Calculated properties

HSE06 gives trigonal Ge2O3Cl2 (space group P321) a calculated band gap of 5.7 eV.

HSE06 predicts that rhombohedral Cs3Sb2Cl9 (space group R3m) has a calculated band gap of 3.4 eV. In experiments on Cs3Sb2Cl9 (P-3m1), the optical gap is 3.09 eV (powder).

HSE06 gives wurtz-kesterite Cu2ZnGeO4 a calculated band gap of 1.2 eV.

r2SCAN predicts that tetragonal ZrOSe (space group P4/nmm) has a calculated band gap of 1.6 eV.